Simulation summary

With HSE06 hybrid DFT, we obtain for Zn4Hg2TeSSe4 in C2 a volume of 25.5 Å^3/atom.
With HSE06 hybrid DFT, we obtain for ZrRhNiIn in F-43m a volume of 16.2 Å^3/atom.
Calculations on MgGa2Se4 in Cmcm with r2SCAN meta-GGA yield a volume of 20.8 Å^3/atom.
With HISS, we obtain for V2LuYO8 in I-4m2 a volume of 12.9 Å^3/atom.
With r2SCAN+rVV10, we obtain for ordered Ga0.75Al0.25N in R3m (ε_[11-20] = +1.6%, uniaxial) a volume of 11.2 Å^3/atom.
With DFT-LDA, we obtain for RhAsTe in P213 a volume of 19.0 Å^3/atom.
With GGA-PBEsol, we obtain for TiYS in P4/nmm a volume of 19.9 Å^3/atom.
With SevenNet-0 (machine-learned potential), we obtain for Al4NAs3 in Amm2 a volume of 19.4 Å^3/atom.
Calculations on Pd2Ti2GeSi in R3m ((0001) in-plane biaxial strain of +1.2%) with r2SCAN meta-GGA yield a volume of 17.2 Å^3/atom.
Calculations on L10 VIr in P4/mmm (+1% biaxial strain in the (100) plane) with AM05 yield a volume of 13.6 Å^3/atom. In experiments on unstrained VIr (P4/mmm), the volume is 13.79 Å³/atom (diffraction).
Calculations on YLa3O8 in Cm with MACE-MPA-0 (machine-learned potential) yield a volume of 15.0 Å^3/atom.
Calculations on Y2In2Se5S in Cm with HSE06+D3(BJ) yield a volume of 26.9 Å^3/atom.